First-principles data

| Compound | Space group | Case | Functional | Remark | Result | measured |
|---|---|---|---|---|---|---|
| HgMgS₂ | P4/mmm | (110) slab, film 16.3 angstroms in thickness | PET-OMAD-S (machine-learned potential) | - | surface energy per unit area 0.3 J m-2 | - |
| CaNiP₂Zn | I-4m2 | - | DFT (r2SCAN) | - | average volume per atom 16 Å^3/atom | - |
| BiCa₂InSr₂ | Pmm2 | - | PET-OMat-S (machine-learned potential) | - | average volume per atom 38 Å^3/atom | - |
| RbAu | Pm-3m | Zn substituting for Au, 1 in 16 | DFT-PBE | doubtful | substitution energy 0.8 eV | - |
| NbO₄Y | P2/c | (001) slab, film 10.6 angstroms in thickness | DFT-PBE | - | calculated bandgap energy 3.4 eV | bulk NbO4Y (C2/c): band gap = 4.4 eV (transmittance) |
| Ag₂Cl₆Re | R-3 | sheet, 1 ML | DFT-PBE | - | net magnetization 0.3 μB/atom | - |
| B₂CS | - | sheet | DFT (LDA) | doubtful | EA 3.8 eV | - |
| GeMg₂O₆Sn | R3 | antimony replacing tin (Sb_Sn), substitution level 1/4 | LAK | - | calculated maximum gap around the Fermi energy 2.030 eV; calculated HOMO-LUMO gap 0.219 eV | - |
| RuCo | P2/m | (001) surface, 6.4 Å film | DFT-PBE | - | surface energy per unit area 2.3 J m-2 | - |
| MnSnO3 | R3c | - | PBE+U | not the ground state; doubtful: the average over energy may be far from the value at the Fermi level itself, and can even change the other way | near-Fermi-level density of states (DOS, window half-width ≈ 0.4 eV) 0.026 states/eV per atom; spin polarization near the Fermi level 72.24 % | - |
| GeO₄Pb | Cmmm | (010) slab, film 10.3 angstroms in thickness | DFT-PBE | doubtful: the gap is so narrow that the bands may be crossed or inverted | calculated bandgap energy 0.1 eV | - |
| NbWAl10 | P312 | - | DFT (r2SCAN) | doubtful | near-Fermi-level density of states (DOS, window half-width ≈ 0.4 eV) 0.266 states/eV per atom | - |
| AlAsIn₂Sb₂ | P3m1 | (11-20) slab, film 6.6 angstroms in thickness | DFT-PBEsol | - | valence band maximum below the vacuum level 4.9 eV | - |
| Fe2O3 | R-3c | (10-11) surface, 7.8 Å film | vdW-DF-C09 | - | net magnetization 0.8 μB/atom | - |
| GeZrO4 | Cmmm | (100) surface, 6.5 Å film | MACE-MPA-0+D3(BJ) (machine-learned potential) | - | surface energy per unit area 0.8 J m-2 | - |
| CuTe | Fm-3m | (110) surface, 3.8 Å film | PET-MAD-S 1.6 (machine-learned potential) | - | surface energy per unit area 0.4 J m-2 | - |
| S₂Se₂SnZr | - | sheet | MS2 | doubtful | valence band maximum below the vacuum level 6.2 eV | - |
| Co₄Fe | I4/mmm | - | EAM (force field) | - | bulk modulus B 163 GPa | - |
| Ga₂SeTe | P3m1 | sheet, 2 ML | PBE+D3(BJ) | - | cleavage energy 0.3 J m-2 | - |
| STeW | C2/m | sheet, 2 ML | hybrid DFT (HSE06) | - | calculated bandgap energy 1.4 eV | - |
| Mg₃O₄Zn | Pm-3m | gallium replacing zinc (Ga_Zn), substitution level 1/4 | DFT-PBE | - | unit-cell parameter a 4.296 Å; mean distance between the dopant and its 6 nearest neighbours 2.078 Å; per-atom volume change ΔV/V0 1.692 % | - |
| Cd₃Mg₃S₈Zn₂ | Pm | - | DFT (LDA) | - | electron band mass 0.18 m_0 | - |
| NiPt | P-6m2 | (11-20) slab, film 9.4 angstroms in thickness | vdW-DF-cx | doubtful: it includes the strain energy of another functional's geometry | surface energy per unit area 2.6 J m-2 | - |
| zinc-blende SZn | F-43m | (110) slab, film 17.1 angstroms in thickness | RPBE | - | calculated lowest direct bandgap 2.518 eV | bulk SZn (zinc blende, F-43m): band gap = 3.68 eV (direct, bulk) |